Calculated properties

Compound; Symmetry; Case; Functional; Remark; Result; experiment
Fe3Al; Fm-3m; -; GGA-PBE; doubtful; "modulus of rigidity (Hill average) 59.59 GPa; Young's modulus (Voigt–Reuss–Hill average) 159.9 GPa; elastic stiffness c11 185.8 GPa; Poisson's ratio from the Hill-averaged bulk and shear moduli 0.342"; Young's modulus = 140 GPa (DO3, listed for Cr-containing Fe3Al (about 5% Cr, minor Mo, Nb, Zr, B)), C11 = 179 GPa (sound velocities)
Au₃In₄P₇; R3m, No. 160; -; PET-MAD-S 1.6 (machine-learned potential); -; "modulus of rigidity (Hill average) 19.35 GPa; Young's modulus (Voigt–Reuss–Hill average) 53.61 GPa; elastic stiffness c11 116.8 GPa; elastic stiffness c12 67.83 GPa; elastic stiffness c13 53.84 GPa; elastic stiffness c33 118.2 GPa"; -
Ti₄HfN₅; I4/m, No. 87; -; PET-OMat-S (machine-learned potential); -; "modulus of rigidity (Hill average) 145.6 GPa; Young's modulus (Voigt–Reuss–Hill average) 368.9 GPa; elastic stiffness c11 486.2 GPa; elastic stiffness c12 154.7 GPa; elastic stiffness c13 142.1 GPa; elastic stiffness c33 525.4 GPa"; Ti0.8Hf0.2N (alloy, Fm-3m): Young's modulus = 447 GPa (film, Berkovich nanoindentation)
MgCdHgSe3; P3m1; -; GGA-PBEsol; -; "modulus of rigidity (Hill average) 14.62 GPa; Young's modulus (Voigt–Reuss–Hill average) 39.95 GPa; elastic stiffness c11 75.75 GPa; elastic stiffness c12 41.21 GPa; elastic stiffness c13 35.06 GPa"; -
NaCl-type tin monosulfide; -; -; vdW-DF2; -; "modulus of rigidity (Hill average) 29.33 GPa; Young's modulus (Voigt–Reuss–Hill average) 72.96 GPa; E − E(Pnma) 16.59 meV per atom"; SnS (Pnma): shear modulus = 14.5 GPa (ultrasonic pulse echo), Young's modulus = 39.6 GPa (ultrasonic pulse echo)
Al₆NiCoRu; Imm2, No. 44; -; PET-OMat-S (machine-learned potential); -; "modulus of rigidity (Hill average) 39.31 GPa; Young's modulus (Voigt–Reuss–Hill average) 105.9 GPa"; -
AlGaSc₂O₆; P6̄m2, No. 187; -; SevenNet-l3i5 (machine-learned potential); -; "modulus of rigidity (Hill average) 85.60 GPa; Young's modulus (Voigt–Reuss–Hill average) 222.7 GPa; elastic stiffness c11 287.5 GPa; elastic stiffness c12 143.6 GPa; elastic stiffness c13 136.8 GPa; elastic stiffness c33 267.2 GPa"; -
magnesium oxide; F4̄3m, No. 216; on the lattice of ZnO; GGA-PBEsol; -; "modulus of rigidity (Hill average) 45.68 GPa; Young's modulus (Voigt–Reuss–Hill average) 122.3 GPa; elastic stiffness c11 151.6 GPa; elastic stiffness c12 113.8 GPa; elastic stiffness c44 81.27 GPa"; "unstrained MgO (cubic, Fm-3m): Young's modulus = 320 GPa; unstrained MgO (periclase, Fm-3m): shear modulus = 130.3 GPa (298 K, isotropic average)"
AlOsBa₂O₆; Fm3̄m, No. 225; -; r2SCAN meta-GGA; not the ground state; "modulus of rigidity (Hill average) 101.0 GPa; Young's modulus (Voigt–Reuss–Hill average) 255.4 GPa; elastic stiffness c11 271.3 GPa; elastic stiffness c12 135.0 GPa; elastic stiffness c44 131.5 GPa; maximum site-projected spin moment 1.348 μ_B"; -
layered hexagonal aluminum nitride; P6₃/mmc, No. 194; -; GGA-PBE; -; "modulus of rigidity (Hill average) 124.2 GPa; Young's modulus (Voigt–Reuss–Hill average) 308.8 GPa; energy difference ΔE with respect to the wurtzite phase 109.0 meV per atom; Poisson's ratio from the Hill-averaged bulk and shear moduli 0.243; longitudinal wave velocity of the polycrystalline aggregate 10.33 km/s"; "AlN (P63mc): shear modulus = 135 GPa (isotropic average of measured elastic constants), Poisson's ratio = 0.25 (ceramic, hot-pressed), longitudinal speed of sound = 10400 m/s (single crystal, thickness extensional mode); AlN (hexagonal, P63mc): Young's modulus = 310 GPa"
CuAu-ordered AlGaN₂; P4̄m2, No. 115; -; GGA-PBE; -; "modulus of rigidity (Hill average) 110.8 GPa; Young's modulus (Voigt–Reuss–Hill average) 276.4 GPa; elastic stiffness c11 366.7 GPa; elastic stiffness c12 43.04 GPa; elastic stiffness c13 139.6 GPa"; -
TiCoNi2Al2; Amm2; -; MACE-MPA-0 (machine-learned potential); -; "modulus of rigidity (Hill average) 53.77 GPa; Young's modulus (Voigt–Reuss–Hill average) 144.9 GPa; Poisson's ratio from the Hill-averaged bulk and shear moduli 0.347; longitudinal wave velocity of the polycrystalline aggregate 6.124 km/s; S-wave velocity of the polycrystalline material 2.962 km/s; Debye characteristic temperature from elastic data 426.4 K"; -
Pt₃ZnCaO₈; R3m, No. 160; -; MACE-MPA-0 (machine-learned potential); -; "modulus of rigidity (Hill average) 32.01 GPa; Young's modulus (Voigt–Reuss–Hill average) 88.17 GPa; elastic stiffness c11 221.2 GPa; elastic stiffness c12 111.8 GPa; elastic stiffness c13 70.96 GPa; elastic stiffness c33 156.6 GPa"; -
AlGa₂In₃N₆; Cm, No. 8; -; GFN1-xTB (tight binding); -; "modulus of rigidity (Hill average) 36.61 GPa; Young's modulus (Voigt–Reuss–Hill average) 96.22 GPa; Poisson's ratio from the Hill-averaged bulk and shear moduli 0.314; theoretical Vickers hardness (H_v, empirical model) 5.528 GPa; longitudinal wave velocity of the polycrystalline aggregate 4.935 km/s; S-wave velocity of the polycrystalline material 2.570 km/s"; -
InAgPBr; P2/m, No. 10; -; PET-OMAD-S (machine-learned potential); -; "modulus of rigidity (Hill average) 17.48 GPa; Young's modulus (Voigt–Reuss–Hill average) 47.85 GPa"; -
zinc blende SiGe; -; -; PET-OMat-S (machine-learned potential); -; "modulus of rigidity (Hill average) 53.28 GPa; Young's modulus (Voigt–Reuss–Hill average) 128.3 GPa; elastic stiffness c11 124.9 GPa; elastic stiffness c12 46.11 GPa; elastic stiffness c44 65.21 GPa"; -
copper; -; -; GFN1-xTB (tight binding); -; "modulus of rigidity (Hill average) 17.83 GPa; Young's modulus (Voigt–Reuss–Hill average) 49.42 GPa; elastic stiffness c11 86.67 GPa; elastic stiffness c12 64.82 GPa; elastic stiffness c44 24.75 GPa; Poisson's ratio from the Hill-averaged bulk and shear moduli 0.386"; shear modulus = 45 GPa (fcc), Young's modulus = 125 GPa (fcc), C11 = 168.4 GPa (cubic, single crystal, 298 K), C12 = 123 GPa (fcc, single crystal, 298 K), C44 = 75.4 GPa (cubic, single crystal, 298 K), Poisson's ratio = 0.35 (annealed)
NbVC₂; P6̄m2, No. 187; -; SevenNet-l3i5 (machine-learned potential); -; "modulus of rigidity (Hill average) 68.03 GPa; Young's modulus (Voigt–Reuss–Hill average) 186.8 GPa; elastic stiffness c11 367.1 GPa; elastic stiffness c12 329.4 GPa; elastic stiffness c13 37.63 GPa; elastic stiffness c33 657.2 GPa"; -
BaCaSn2O6; P4/mmm; -; SevenNet-0 (machine-learned potential); -; "modulus of rigidity (Hill average) 72.73 GPa; Young's modulus (Voigt–Reuss–Hill average) 185.5 GPa; elastic stiffness c11 251.4 GPa; elastic stiffness c12 85.62 GPa; elastic stiffness c13 76.85 GPa; elastic stiffness c33 257.4 GPa"; -
InGa2As2Sb; P3m1; -; MACE-MPA-0 (machine-learned potential); -; "modulus of rigidity (Hill average) 20.01 GPa; Young's modulus (Voigt–Reuss–Hill average) 52.39 GPa; elastic stiffness c11 73.10 GPa; elastic stiffness c12 29.77 GPa; elastic stiffness c13 28.67 GPa; elastic stiffness c33 93.10 GPa"; -
HfNb2MoN4; Cm; -; PET-MAD-S 1.6 (machine-learned potential); -; "modulus of rigidity (Hill average) 170.8 GPa; Young's modulus (Voigt–Reuss–Hill average) 413.3 GPa; Poisson's ratio from the Hill-averaged bulk and shear moduli 0.210; longitudinal wave velocity of the polycrystalline aggregate 6.804 km/s; S-wave velocity of the polycrystalline material 4.124 km/s; Debye characteristic temperature from elastic data 616.4 K"; -
TiSiC₂; P3m1, No. 156; -; PET-OMat-S (machine-learned potential); -; "modulus of rigidity (Hill average) 72.31 GPa; Young's modulus (Voigt–Reuss–Hill average) 190.7 GPa; elastic stiffness c11 323.8 GPa; elastic stiffness c12 104.7 GPa; elastic stiffness c13 92.20 GPa; elastic stiffness c33 351.4 GPa"; -
SnTi₅N₆; C2/m, No. 12; -; PET-OMat-S (machine-learned potential); -; "modulus of rigidity (Hill average) 106.7 GPa; Young's modulus (Voigt–Reuss–Hill average) 277.9 GPa; Poisson's ratio from the Hill-averaged bulk and shear moduli 0.303; longitudinal wave velocity of the polycrystalline aggregate 7.921 km/s; S-wave velocity of the polycrystalline material 4.213 km/s; Debye characteristic temperature from elastic data 646.7 K"; -
silicon; -; -; SevenNet-0 (machine-learned potential); -; "modulus of rigidity (Hill average) 51.13 GPa; Young's modulus (Voigt–Reuss–Hill average) 130.7 GPa; elastic stiffness c11 154.7 GPa; elastic stiffness c12 69.78 GPa; elastic stiffness c44 57.90 GPa; Poisson's ratio from the Hill-averaged bulk and shear moduli 0.278"; shear modulus = 65 GPa, Young's modulus = 160 GPa (300 K, nominal value), C11 = 165.77 GPa (diamond structure, 298 K), C12 = 65.23 GPa (diamond cubic, single crystal), C44 = 79.59 GPa (diamond cubic, single crystal), Poisson's ratio = 0.22 (polycrystal, polysilicon)